First-principles data

CaPbF6 (space group R-3) was studied in DFT (r2SCAN), where its mass per unit volume equals 4.435 g cm⁻³, its average nearest-neighbor distance equals 2.095 Å and its Ca-site bond length averaged over the 6 nearest neighbours equals 2.254 Å. wurtzite gallium phosphide ((11-20) biaxial strain, ε = -2.25%) was studied in DFT (r2SCAN), where its cell length a equals 3.789 Å, its lattice parameter c equals 6.193 Å, its mass per unit volume equals 4.269 g cm⁻³, its average nearest-neighbor distance equals 2.324 Å, its minimum distance from P to its nearest neighbors equals 2.324 Å and its d_max from P to its first coordination shell equals 2.343 Å. In experiments on GaP (P63mc), a = 3.839, c = 6.34 Å (nanostructure, powder X-ray diffraction). In experiments on unstrained GaP (F-43m), the density is 4.14 g/cm³. Within bond-order (force field), CdTe₃Zn₂ (space group Cc, monoclinic) is found to have a VRH shear modulus G of 20.91 GPa, a polycrystalline Young's modulus (Hill) of 54.86 GPa, a Poisson's ratio νH in the Hill approximation of 0.312, a speed of sound (longitudinal, polycrystalline) of 3.604 km/s, a speed of sound (shear waves, polycrystal) of 1.885 km/s and a Debye characteristic temperature from elastic data of 203.3 K. Within DFT (r2SCAN), C₃Lu₂N₆ (space group R-3c, rhombohedral) is found to have a total (electronic + ionic) dielectric constant of 8.4.